First-principles data

We ran linear response in r²SCAN on rhombohedral Ti3B2N2 [R-3m] and found that its electron-phonon mass enhancement parameter λ is 0.34.

When rhombohedral Li2Zr3N4 (lithium zirconium nitride) [R-3m] (spin-orbit: if heavy) is calculated with linear response in r²SCAN, the electron-phonon mass enhancement parameter λ is 1.03.

When rhombohedral ScTi4N5 (scandium titanium nitride) [R-3m] is calculated with linear response in r²SCAN, the electron-phonon mass enhancement parameter λ is 0.67.

We ran linear response in r²SCAN on orthorhombic YB (yttrium boride) [Cmcm] (spin-orbit: if heavy) and found that its electron-phonon mass enhancement parameter λ is 0.43.

When cubic Hf6TaN8 (hafnium tantalum nitride) [Fm-3m] is calculated with linear response in r²SCAN, the electron-phonon mass enhancement parameter λ is 0.89.

When rhombohedral CoNi3P8 (cobalt nickel phosphide) [R-3] (spin-orbit: if heavy) is calculated with linear response in r²SCAN, the electron-phonon mass enhancement parameter λ is 0.51.

We ran linear response in r²SCAN on tetragonal W2Tc5Ge2 (tungsten technetium germanide) [I4mm] and found that its electron-phonon mass enhancement parameter λ is 0.64.

We ran linear response in PBEsol on PdBi2 [I4/mmm] and found that its electron-phonon mass enhancement parameter λ is 0.85. As measured, PdBi2 (alpha, monoclinic centrosymmetric, C2/m) has an electron–phonon coupling constant of 0.54 (single crystal, by McMillan's formula, heat capacity with McMillan analysis).

When rhombohedral TbYSe2 (terbium yttrium selenide) [R-3m] is calculated with linear response in r²SCAN, the electron-phonon mass enhancement parameter λ is 0.93.

We ran linear response in r²SCAN on alpha-Zr [P63/mmc] and found that its electron-phonon mass enhancement parameter λ is 0.54. In experiments on it, the electron–phonon coupling constant is 0.41 (hcp).

We ran linear response in r²SCAN on monoclinic Pd2BeSi (palladium beryllium silicide) [P21] (spin-orbit: if heavy) and found that its electron-phonon mass enhancement parameter λ is 0.28.

We ran linear response in r²SCAN on rhombohedral Mg3B4O [R-3m] and found that its electron-phonon mass enhancement parameter λ is 0.67.

We ran linear response in r²SCAN on Li2MgB2 [R-3m] (spin-orbit: if heavy) and found that its electron-phonon mass enhancement parameter λ is 0.45.

When cubic Y3MgO (yttrium magnesium oxide) [Pm-3m] is calculated with linear response in r²SCAN, the electron-phonon mass enhancement parameter λ is 0.23.

We ran linear response in r²SCAN on Cu3Si [P63/mmc] and found that its electron-phonon mass enhancement parameter λ is 0.28.

We ran linear response in r²SCAN on tetragonal Zr2O3 (zirconium oxide) [P42/nmc] and found that its electron-phonon mass enhancement parameter λ is 0.48.

We ran linear response in r²SCAN on hexagonal V3AlC2 (vanadium aluminum carbide) [P63/mmc] and found that its electron-phonon mass enhancement parameter λ is 0.27.